* tungsten molybdenum nitride (WMo2N3) (space group C2/m, #12): PET-MAD-S 1.6 (machine-learned potential) (remark: without LO-TO splitting) highest zone-center phonon frequency 604 cm⁻¹
* zinc-blende AlAs (space group F-43m, #216), (110) in-plane biaxial strain of -4.5%: DFT-PBE volume 22.2 Å³ per atom [measured: unstrained AlAs (F-43m): volume 22.67 Å³/atom (diffraction)]
* magnesium tin oxide (MgSnO2) (space group P21/m, #11), +1% [010] uniaxial strain: revPBE+D3(BJ) hole mass (harmonic mean over directions) 1.129 m_e, energy relative to the unstrained cell 0.210 meV/atom, uniaxial stress, positive in tension 0.538 GPa
* H2O (space group I41/amd): LAK calculated band gap 6.24 eV [measured: H2O (ice, P63/mmc): optical gap 7.4 eV (ultraviolet absorption edge)]
* chromium niobium selenide (CrNbSe4) (space group P-6m2, #187): rVV10 (remark: doubtful) lowest optical phonon at the zone centre (negative if imaginary) 20.49 cm⁻¹
* cerium zirconium oxide (Ce3ZrO8) (space group P4/mmm, #123): SevenNet-l3i5 (machine-learned potential) elastic constant C44 50.91 GPa, Poisson's ratio (Hill average) 0.323, longitudinal speed of sound in a polycrystal 6.534 km/s, transverse speed of sound in a polycrystal 3.339 km/s, elastic Debye temperature 473.6 K
* CsCl-type TiFe: DFT-PBEsol formation energy -0.48 eV per atom [measured: formation enthalpy -45 kJ/mol (at 298 K, by solution calorimetry)]
* antifluorite K2Te: DFT-HSE06 calculated band gap 2.80 eV